DFT results

formula	symmetry	system	method	remark	result	lab value
KH4ClF4	P2, No. 3	-	r2SCAN+rVV10	-	V/N 15.0 Å^3/atom	-
Sc2SbTe	P63/mmc	-	r2SCAN+rVV10	-	ρ 5.58 g/cm^3; energy relative to competing phases -15 meV/atom; cohesion energy 4.72 eV per atom; density of states at the Fermi level 0.61 per eV per atom	-
CaMg2GaN3	P63mc, No. 186	-	r²SCAN	-	net spin moment 0.00 μ_B/atom	-
Rb2Te9	C2, No. 5	-	r²SCAN	-	ion-clamped dielectric constant 16.99	-
SrPt2Ge2	I4/mmm, No. 139	-	PBE	-	V/N 20.7 Å^3/atom	-
TmAgZn	Pnma, No. 62	-	r²SCAN	-	V/N 19.9 Å^3/atom	-
Sr2IrH6	Fm-3m	-	r²SCAN	-	net spin moment 0.00 μ_B/atom	-
Li3VO4	P-43m, No. 215	-	r2SCAN, of the electrons alone, at long wavelengths	-	refractive index n 1.746; birefringence magnitude 0.000	-
AcAsO4	I41/a, No. 88	-	HSE06	-	calculated energy band gap 5.97 eV	-
Rh3PbBi2	P6/mmm, No. 191	-	r²SCAN	-	ΔH_f -0.04 eV per atom	-
YbPd	Pm-3m, No. 221	-	r2SCAN+rVV10	the magnetic order is undecided	net spin moment 0.00 μ_B/atom	-
Sr3ScSbSe3	P4/mmm, No. 123	-	HSE06	-	calculated E_g (direct) 0.51 eV	-
orthorhombic InS	Pnnm, No. 58	-	r2SCAN+rVV10	-	pressure derivative of the average refractive index (dn/dP) 88.97 10⁻³ per GPa; largest stress-optical coefficient 41.1 per TPa; largest longitudinal-mode acousto-optic figure of merit 399.77 10⁻¹⁵ s³/kg; largest Brillouin scattering figure of merit n⁷p²/ρv 5102.2 10⁻⁹ m² s/kg	-
YbNiPH	P4/nmm	-	PBEsol	-	line resistivity at 8 nm linewidth and 300 K (square cross-section) 26.7 μΩ-cm	-
GaTaF6	Fm-3m, No. 225	-	r²SCAN	-	ΔH_f -3.04 eV per atom	-
cubic CdSe	F-43m, No. 216	-	r2SCAN+D4	-	net spin moment 0.00 μ_B/atom	-
RbNaTe	P4/nmm	-	a fit to the RPA's screening (on r2SCAN's bands)	-	screening parameter μ 1.07 Å⁻¹	-
SrTiCl6	P42/m, No. 84	-	r2SCAN+rVV10	-	V/N 26.6 Å^3/atom	-
HgZnI4	Pban, No. 50	-	vdW-DF-cx	-	ρ 5.67 g/cm^3; energy relative to competing phases -1 meV/atom	-
Na3VO4	Pmn21	-	r²SCAN	-	V/N 14.7 Å^3/atom	-
KPaF6	Fm-3m, No. 225	window: 120 400	PBEsol	-	position of the strongest Raman peak between 120 and 400 cm⁻¹ 179 cm^-1; differential Raman cross-section per unit volume of the most intense peak between 120 and 400 cm⁻¹ 30.1 10⁻⁹ per cm and steradian; combined scattering efficiency of all Raman peaks from 120 to 400 cm⁻¹ (longitudinal optical phonons omitted) 30.1 10⁻⁹ per cm and steradian; peak area of the strongest Raman mode in the 120–400 cm⁻¹ region normalized to the area of the entire spectrum 39 %; frequency of the highest optical mode at q = 0 neglecting LO–TO splitting 603 cm^-1	-
Nb2CSb2	P-3m1, No. 164	-	r2SCAN+rVV10	-	ρ 7.57 g/cm^3; energy relative to competing phases 78 meV/atom; cohesion energy 5.77 eV per atom; density of states at the Fermi level 0.43 per eV per atom	-
Hg2AuSbF6	R-3, No. 148	-	r²SCAN	-	ΔH_f -1.77 eV per atom	-
NiO	Fm-3m, No. 225	-	harmonic phonons (r2SCAN+U, with PBEsol+U's Born charges)	-	lowest optical phonon frequency at Γ from r2SCAN+U (negative if imaginary) 380 cm^-1; highest zone-centre mode frequency from r²SCAN+U, neglecting LO–TO splitting 395 cm^-1; r2SCAN+U frequency of the lowest cell-doubling zone-boundary phonon (imaginary modes listed as negative) 182 cm^-1; frequency of the most unstable phonon mode from r²SCAN+U (negative, or 0 if all modes are stable) 0 cm^-1; phonon ω_max (r2SCAN+U) 577 cm^-1; ⟨ω_ph⟩ (r2SCAN+U) 325 cm^-1	highest zone-centre phonon 399 cm⁻¹ (at room temperature, by infrared reflectivity, on a single crystal)